Calculated properties

* ZrTaNi2Ge4 in P4mm: SevenNet-l3i5 (machine-learned potential) ΔH_f -0.55 eV per atom
* TiCuB in P-3m1, (0001) plane strained biaxially by -1.5%: PBEsol volume 11.2 Å^3/atom
* V6WMn in Cmmm: r²SCAN volume 13.2 Å^3/atom
* C10H8Br2F2N2Pd in P-1, at 0.5 GPa: HSEsol (remark: doubtful) CBM effective mass 1.66 m0
* CrGeAl2 in I4/mmm, +5.4% shear strain between [100] and [001]: PBEsol magnetic moment 0.00 Bohr magnetons per atom
* LaScO2Se in Cmcm, +2.4% strain applied along the [100] axis: HSEsol calculated energy gap 2.97 eV
* alpha-GeTe in R3m, +1.5% shear strain between [1-100] and [11-20]: PBEsol E_strained − E_unstrained 0.800 meV per atom, shear stress τ 0.651 GPa
* CdSnO2 in Pmn21, -0.75% uniaxial strain along [010]: rev-vdW-DF2 volume 15.7 Å^3/atom
* ZrVCu2Si4 in P4mm: WC (remark: doubtful: it includes the strain energy of another functional's geometry) ΔH_f -0.46 eV per atom
* Fr9Bi2Sb in Immm, (010) plane strained biaxially by -1.5%: HSE06 calculated energy gap 0.17 eV
* Hf2SnSe6 in P-31m: BEEF-vdW single-crystal elastic constant C44 2.77 GPa, Poisson's ratio ν_H in the Hill approximation 0.264
* calcium iridate (CaIrO3) in P6322, (0001) plane strained biaxially by +1.5%: OFR2 density of electronic states g(E) within roughly 0.2 eV on either side of the Fermi level 0.561 states/eV per atom, average in-plane normal stress (+ tensile, − compressive) 2.722 GPa
* CrPt4Zn in P4/mmm: PBEsol (remark: not the ground state) shear sound speed (polycrystalline) 2.447 km s⁻¹, Debye temperature derived from elastic moduli 338.4 K
* PdPbI6 in R-3m: LDA (remark: doubtful: the average over energy may be far from the value at the Fermi level itself, and can even change the other way) density of electronic states g(E) within roughly 0.2 eV on either side of the Fermi level 0.560 states/eV per atom
* cubic niobium-three-tin: HISS volume 18.4 Å^3/atom [experiment: volume = 18.42 Å³/atom (diffraction)]
* Sr2FeO4 in I4/mmm, spin-parallel state: WC magnetic moment 0.44 Bohr magnetons per atom
* Ti5Ni3Pd3Al in Imm2, at 3 gigapascals: MS-PBEl density of electronic states g(E) within roughly 0.4 eV on either side of the Fermi level 1.023 states/eV per atom
* TaSi3C4 in Amm2, at 3 GPa: PBEsol density of electronic states g(E) within roughly 0.2 eV on either side of the Fermi level 0.265 states/eV per atom
* Cd2YPt in Cmcm: r2SCAN+SOC density of electronic states g(E) within roughly 0.2 eV on either side of the Fermi level 0.417 states/eV per atom
* In2GaAs3 in C2/m, (001) plane strained biaxially by +2%: PBEsol volume 22.4 Å^3/atom
* Sc4WMn5 in P4/mmm: PBEsol shear sound speed (polycrystalline) 2.849 km s⁻¹, Debye temperature derived from elastic moduli 383.6 K
* TaW3Se8 in P-6m2: HSE06 density of electronic states g(E) within roughly 0.4 eV on either side of the Fermi level 0.150 states/eV per atom
* MgIn3 in Pm-3m: MVS density of electronic states g(E) within roughly 0.2 eV on either side of the Fermi level 0.353 states/eV per atom
* Ag2Al3 in I4/mmm: SCAN+rVV10 volume 16.3 Å^3/atom
* K2IrCl2Br4 in I4/mmm: BLYP (remark: doubtful: the smearing may have much effect on the result) magnetic moment 0.02 Bohr magnetons per atom
* TaPd6Zn in P4/mmm: HSE12s calculated energy gap 0.00 eV
* LaCoSnN in P4/nmm: r²SCAN ΔH_f -0.64 eV per atom
* VRu3 in P63/mmc: LDA density of electronic states g(E) within roughly 0.2 eV on either side of the Fermi level 1.362 states/eV per atom
* CdZn4Se3Te2 in Cm, +1.6% biaxial strain in the (001) plane: PBEsol E_strained − E_unstrained 3.141 meV per atom, average in-plane normal stress (+ tensile, − compressive) 1.218 GPa
* chalcopyrite CuBSe2 in I-42d, -4.5% biaxial strain in the (001) plane, other dimensions held: HSE06 calculated energy gap 2.46 eV
* K2VBr6 in Fm-3m, ferromagnetic: r²SCAN (remark: doubtful: it includes the strain energy of another functional's geometry) ΔH_f -1.54 eV per atom
* ZrW4Se10 in P-3m1, using the ZrTi4Se10 cell parameters: r2SCAN+rVV10 density of electronic states g(E) within roughly 0.4 eV on either side of the Fermi level 0.434 states/eV per atom